{"compound": "Ba2InNpS6", "space_group": "No. 14", "method": "r2SCAN", "density [g/cm³]": 5.15, "energy above competing phases [meV/atom]": 74, "cohesive energy [eV/atom]": 4.59}
{"compound": "Al4GeO8", "space_group": "No. 134", "method": "r2SCAN", "lattice thermal conductivity along a at 300 K by the Boltzmann equation in r2SCAN [W/(m K)]": 32.80, "lattice thermal conductivity along b at 300 K by the Boltzmann equation in r2SCAN [W/(m K)]": 32.80, "lattice thermal conductivity along c at 300 K by the Boltzmann equation in r2SCAN [W/(m K)]": 30.62, "free path beyond which half of the heat is carried at 300 K by the Boltzmann equation in r2SCAN [nm]": 163.8, "mean lattice thermal conductivity with one isotope of each element at 300 K by the Boltzmann equation in r2SCAN [W/(m K)]": 32.89, "share of the heat-carrying phonons' scattering that is by four-phonon collisions at 300 K by the Boltzmann equation in r2SCAN [%]": 1.8}
{"compound": "ordered TiW1.5Mo2.5Re2", "space_group": "No. 123", "system": "(001)-oriented surface", "method": "PBEsol", "surface energy [J/m2]": 3.5}
{"compound": "NiAs2O6", "space_group": "P-31m", "system": "(10-12) surface", "method": "r²SCAN+U", "surface energy [J/m2]": 0.9}
{"compound": "ordered Hg0.5Cd0.5P2", "space_group": "No. 20", "method": "r²SCAN+rVV10", "formation energy [eV/atom]": -0.1}
{"compound": "Ta2NbB2", "space_group": "No. 127", "system": "(201)-oriented surface", "method": "r2SCAN", "surface energy [J/m2]": 3.1}
{"compound": "Bi2Ti2O7", "space_group": "No. 76", "method": "r²SCANh", "magnetic moment [μB/atom]": 0.0}
{"compound": "MoO2", "space_group": "No. 194", "measured": "MoO2 (P21/c): volume 10.83 Å³/atom (diffraction)", "method": "r²SCAN+rVV10", "volume [Å³/atom]": 11}
{"compound": "Lu2ZnS4", "space_group": "No. 164", "method": "r²SCAN+rVV10", "density [g/cm³]": 5.81, "energy above competing phases [meV/atom]": 26, "cohesive energy [eV/atom]": 5.23}
{"compound": "Hf2IrAl3", "space_group": "R-3m", "system": "(01-12) surface", "method": "r2SCAN", "surface energy [J/m2]": 2.1}
{"compound": "PbSnS2", "space_group": "P21/m", "system": "temperature: 600, bands: hse06, carriers: electrons, doping: 19", "method": "perturbation theory (r²SCAN)", "electronic permittivity, as AMSET was given it": 12.0}
{"compound": "B3 TiC", "method": "HSE06", "calculated band gap [eV]": 1.1}